EuZn2Sb2 (P-3m1): calculated and measured properties

Net moment. Calculations give 1.377 μB/atom with PBEsol+SOC, 1.398 μB/atom with HSE, 1.395 μB/atom with r²SCAN, 1.396 μB/atom with r²SCAN+rVV10, 1.386 μB/atom with GGA-PBEsol and 1.393 μB/atom with rMS-RPBEl. Experiment gives 1.44 μB (saturation moment per atom, trigonal CaAl2Si2-type, single crystal, in a saturating field, 2 K, SQUID magnetometry) and 1.318 μB (saturation moment per atom, trigonal, single crystal, in a saturating field, 1.72 K, SQUID magnetisation).